At the WC level, CaZnO2 [R3m] shows an enthalpy of formation of -2.06 eV per atom.
At the r2SCAN level, Ta3Si5 [P4/mmm] (at 10 GPa) shows a volume of 14.1 Å³ per atom.
At the HSE03 level, ordered CuIn0.5Ga0.5O2 [P-6m2] shows a calculated band gap of 1.42 eV.
According to PBEsol, MoCo2B4 [Immm] (biaxial ε∥ = -3%, (010) plane) has an electronic density of states near the Fermi level (within about 0.2 eV) of 0.253 states/eV per atom, an elastic strain energy of 32.65 meV atom⁻¹ and a mean biaxial stress (tension positive) of -22.27 GPa.
At the PBEsol level, AlCu [P-6m2] shows a volume of 13.3 Å³ per atom. Experimentally, AlCu (C2/m) has a volume of 14.03 Å³/atom (diffraction).
According to r2SCAN+rVV10, ordered PbSnSe1.5S0.5 [I4/mmm] has a volume of 27.4 Å³ per atom.
According to PBE, Ni4AgZn5 [P4/mmm] (uniaxial strain ε = +1.5% along [110]) has a length of lattice vector a of 2.765 Å, a lattice parameter c of 16.89 Å, a mass density of 8.611 g/cm³, an average nearest-neighbor distance of 2.534 Å, a shortest Ag–neighbor distance in the first coordination shell of 2.765 Å and a longest center-to-vertex distance in the Ag coordination polyhedron of 2.864 Å.
According to r2SCAN, Mo3Ru6Co [P3m1] has a calculated band gap of 0.00 eV.
According to PBE, Fe8Co5Pd3 [Cmm2] (biaxial ε∥ = +1.5%, (001) plane) has a length of lattice vector a of 5.606 Å, a unit cell dimension b of 8.536 Å, a lattice parameter c of 8.472 Å, a mass density of 8.689 g/cm³, an average nearest-neighbor distance of 2.448 Å and a shortest Fe–neighbor distance in the first coordination shell of 2.393 Å.
According to LDA, Ta2TiCN2 [Pm] has an electronic density of states near the Fermi level (within about 0.2 eV) of 0.412 states/eV per atom.
At the MACE-MPA-0 (machine-learned potential) level, ordered Sc0.5In0.5N [C2/m] shows a volume of 12.2 Å³ per atom.
At the PBE+D3(BJ) level, Pt3Se4Te2 [P-3m1] shows a calculated band gap of 0.00 eV.
At the HSE06@PBE level, MgZn5S3Se3 [P3m1] shows a calculated minimum direct band gap of 2.642 eV.
According to PBEsol, InBiS2 [P3m1] (at 6 GPa) has an electronic density of states near the Fermi level (within about 0.2 eV) of 0.240 states/eV per atom and a ⟨vF⟩ of 7.007 10⁵ m/s.
According to LDA, ZnMnSeTe [R-3m] (alternating spin-up and spin-down (0001) planes) has a volume of 19.2 Å³ per atom.
At the GW (G0W0 from PBE) level, Na3SbS4 [I-43m] (-1% uniaxial strain along [111]) shows a calculated band gap of 3.38 eV.
According to r2SCAN, Zr3TaC4 [Pm-3m] (remark: doubtful) has a modulus of rigidity (Hill average) of 196.2 GPa.
According to PET-MAD-S 1.6 (machine-learned potential), Hf3Ti4N7 [R-3m] has a wavenumber of the lowest-lying optical phonon at the Brillouin zone centre (negative if imaginary) of 74.25 cm-1.
According to MACE-MPA-0 (machine-learned potential), LiBiO3 (lithium bismuthate) [R-3c] has a volume of 12.5 Å³ per atom.
At the SevenNet-l3i5 (machine-learned potential) level, MgZn2S2Se [P3m1] (remark: without LO-TO splitting) shows a highest-frequency Γ mode without LO–TO splitting of 344 cm-1.
At the LDA level, Fe2MnPt3Ni2 [Cmmm] shows a calculated band gap of 0.00 eV.
At the PBEsol level, Cs2MnF6 [Fm-3m] shows a volume of 19.5 Å³ per atom.
At the PBEsol level, Hf2ZrSiO8 [I-4m2] (biaxial ε∥ = +0.75%, (001) plane) shows a volume of 12.1 Å³ per atom.
According to PBEsol, ordered Si0.5Sn0.5 [P63mc] has a modulus of rigidity (Hill average) of 38.47 GPa, a VRH Young's modulus of 95.72 GPa, an elastic constant C11 of 119.7 GPa, an elastic constant C12 of 38.61 GPa, an elastic constant C13 of 26.75 GPa and an elastic constant C33 of 137.2 GPa.